Simulation summary

Calculations on LiTlAlF5 (space group Cc, #9) (element: Al) with r²SCAN yield an Al EFG V_zz of 2.62 10²¹ V/m², an Al quadrupolar asymmetry parameter η_Q of 0.35, a C_Q(²⁷Al) of 9.30 MHz and a highest ²⁷Al NQR frequency of 2.73 MHz.
Calculations on Mg2Pt2Sn (space group P4/mbm, #127) with r²SCAN yield a compression modulus of 110 GPa.
With PBE, we obtain for Be5Al3B4 (space group P-4m2, #115) a ρ of 2.42 g/cm3, a cohesive energy (E_coh) of 4.52 eV/atom and a density of states at the Fermi level of 0.14 per eV per atom.
Measurements on Fe2GeO4 (Fd-3m) find a volume of 10.63 Å³/atom (diffraction). Calculations on spinel Fe2GeO4 with r²SCAN yield a V/N of 10.5 Å³/atom.
Calculations on Li2MnO2 (space group C2, #5) with r2SCAN+rVV10 yield a ρ of 3.39 g/cm3, an energy above the lowest-energy combination of other phases of 28 meV/atom and a cohesive energy (E_coh) of 4.45 eV/atom.
With r²SCAN, we obtain for LiCeSn (space group P63mc, #186) a maximum atomic magnetic moment μ_max of 1.07 μB, a magnetization of 0.00 T, an absolute value of the spin polarization at E_F of 0.0 % and an energy advantage of parallel spin alignment over the best alternative arrangement of -25 meV per magnetic atom.
With r²SCAN, we obtain for ScAg2Al (space group Fm-3m, #225) a magnetic moment per atom of 0.00 μ_B/atom.
With HSE06, we obtain for double perovskite Ba2NiMoO6 (space group Fm-3m) a calculated E_gap of 3.61 eV.
Calculations on HfIr3B2 (space group P6/mmm) with r²SCAN yield a ΔH_f of -0.59 eV/atom.
With PET-MAD, harmonic (on a structure that the potential relaxed and DFT didn't), we obtain for BaGeWN4 (space group I-4, #82) a lowest zone-center optical phonon frequency (MLIP, imaginary shown as negative) of 81 cm⁻¹, a highest Γ-point phonon frequency without LO-TO splitting (machine-learning potential) of 1075 cm⁻¹, a lowest cell-doubling zone-boundary phonon frequency (MLIP, imaginary modes shown as negative) of 19 cm⁻¹, an imaginary soft-mode frequency from an ML potential (most negative value, 0 if none) of 0 cm⁻¹, a highest phonon frequency from a machine-learned interatomic potential of 1077 cm⁻¹ and a MLIP-predicted mean phonon wavenumber of 384 cm⁻¹.
With rev-vdW-DF2, we obtain for Ge2H3I3 (space group P1, #1) a V/N of 25.7 Å³/atom.
Calculations on LuSiO2N (space group P21, #4) with r²SCAN yield a V/N of 11.9 Å³/atom.